Calculations on C10H14N4NiO10 (#2) with PBEsol+SOC yield a magnetic moment per atom of 0.05 μB per atom.
Calculations on 5H-BaCrO3 (#164) (on the lattice of BaVO3) with r2SCAN yield a magnetic moment per atom of 0.40 μB per atom.
With PBEsol+SOC, we obtain for C6FeMnN6Rb2 (#225) a magnetic moment per atom of 0.31 μB per atom.
With PBEsol, we obtain for MnNi7 (#139) (on the lattice of MnFe7) a magnetic moment per atom of 0.81 μB per atom.
In the lab, unstrained SrFeO3 (Pm-3m) shows a saturation moment per atom of 0.7 μB (in a saturating field, 4 K, pulsed-field magnetization along [111]). With PBEsol, we obtain for cubic perovskite SrFeO3 (Pm-3m) (+2% biaxial strain in the (111) plane) a magnetic moment per atom of 0.69 μB per atom.
With LAK, we obtain for CsRb2MnO4 (I-42m) (at 1.5 GPa) a magnetic moment per atom of 0.25 μB per atom.
With mBEEF, we obtain for BaF6Mn2 (#162) (spins parallel) a magnetic moment per atom of 1.11 μB per atom.
Calculations on Ba2CuFeO3S (#129) (-2.4% biaxial strain in the (100) plane) with LDA yield a magnetic moment per atom of 0.56 μB per atom.
Calculations on Cu5NiRh4 (#156) with HISS yield a magnetic moment per atom of 0.46 μB per atom.
With PBEsol+SOC, we obtain for Ba2BiO6Ru (#225) (remark: not the ground state) a magnetic moment per atom of 0.30 μB per atom.
Calculations on AlCu2Ti (#221) with BEEF-vdW yield a magnetic moment per atom of 0.18 μB per atom.
With PBEsol+U, we obtain for FeIKO6 (#149) (at 5 GPa) a magnetic moment per atom of 0.44 μB per atom.
Calculations on FeMoSe6Sr2 (#225) with r²SCAN+rVV10 yield a magnetic moment per atom of 0.58 μB per atom.
Calculations on LaFe2Zn2C (P4/mmm) (on the lattice of LaRu2Zn2C) with HSE06 yield a magnetic moment per atom of 0.88 μB per atom.
Calculations on CoGe2Ir3 (#156) with PBEsol yield a magnetic moment per atom of 0.19 μB per atom.
Calculations on CrHf2Mn (#225) (-3% uniaxial strain along [111], other dimensions held) with LDA yield a magnetic moment per atom of 0.38 μB per atom.
Calculations on Ca2Co3Ag (R-3m) with r²SCAN+rVV10 yield a magnetic moment per atom of 0.64 μB per atom.
Calculations on CoIrO6Pb (#162) with r2SCAN yield a magnetic moment per atom of 0.23 μB per atom.
With PBEsol, we obtain for BaFe2Se4 (#87) (remark: not the ground state) a magnetic moment per atom of 0.21 μB per atom.
Calculations on CoLa (#194) (+0.5% biaxial strain in the (0001) plane) with HLE17 (remark: doubtful) yield a magnetic moment per atom of 0.11 μB per atom.
Calculations on Co2HfRu2Sc2Ti (#99) with MGGAC yield a magnetic moment per atom of 0.10 μB per atom.
With PBEsol+SOC, we obtain for PuB12 (plutonium dodecaboride) (#225) (+3% uniaxial strain along [001], other dimensions held) a magnetic moment per atom of 0.29 μB per atom.
With LDA, we obtain for CrNa2ScSe4 (#10) (spins 120° spiral) a magnetic moment per atom of 0.00 μB per atom.
With LDA, we obtain for Fe4IrMnSi2 (#115) a magnetic moment per atom of 0.92 μB per atom.